Q: What does vdW-DF-C09 give for 1T-NbTe₂ (P3̄m1, #164)?
A: The volume is 26.3 Å³/atom.
When NbTe2 (C2/m) is measured, the volume is 26.20 Å³/atom (diffraction).

Task: estimate the r²SCAN result for LiFeHf₂O₆ (R3, #146).
Answer: volume 11.4 Å³/atom

Q: What does MACE-MPA-0 (machine-learned potential) give for BaSrNb2O6 (Fm-3m)?
A: The volume is 13.9 Å³/atom.

Q: What does r²SCAN give for MgScZr₂N (P4/mmm, #123)?
A: The volume is 18.3 Å³/atom.

Q: What does PBEsol give for Ti₃Ta₆Mo₂W (Immm, #71)?
A: The volume is 16.7 Å³/atom.

Q: What does r²SCAN give for Ba₂SrMg₂Sb₄ (C2/m, #12)?
A: The volume is 34.3 Å³/atom.

Task: estimate the LDA+U result for InBiV₂O₈ (I4̄m2, #119).
Answer: volume 13.1 Å³/atom

Q: What does HSE06 give for LiCd₂GaTe₄ (I4̄2m, #121)?
A: The volume is 32.7 Å³/atom.

Task: estimate the HSE06 result for KNbO₃ (P4mm, #99) (-4.5% uniaxial strain along [001]).
Answer: volume 12.6 Å³/atom
As measured, unstrained KNbO3 (P4mm) has a volume of 12.98 Å³/atom (diffraction).

Task: estimate the LDA result for BaZnGa₂Al (I4̄m2, #119) (+2% uniaxial strain along [001]).
Answer: volume 21.0 Å³/atom

Q: What does SCAN give for MgIrCu2 (P4/mmm)?
A: The volume is 12.9 Å³/atom.

Q: What does vdW-DF3-opt2 give for LaMo₂Si₂C (P4/mmm, #123) (+0.8% uniaxial strain along [110])?
A: The volume is 16.3 Å³/atom.

Q: What does SG4 give for Ba₂PtO₄ (Cmmm, #65)?
A: The volume is 19.1 Å³/atom.

Q: What does r2SCAN+rVV10 give for Mo2PtS6 (C2/m)?
A: The volume is 18.6 Å³/atom.

Q: What does HSE06 give for Zr₂VGa₃ (R3̄m, #166)?
A: The volume is 17.3 Å³/atom.

Q: What does SevenNet-l3i5 (machine-learned potential) give for Ca2Sb (P4/nmm)?
A: The volume is 32.3 Å³/atom.
As measured, Ca2Sb (I4mm) has a volume of 30.04 Å³/atom (diffraction).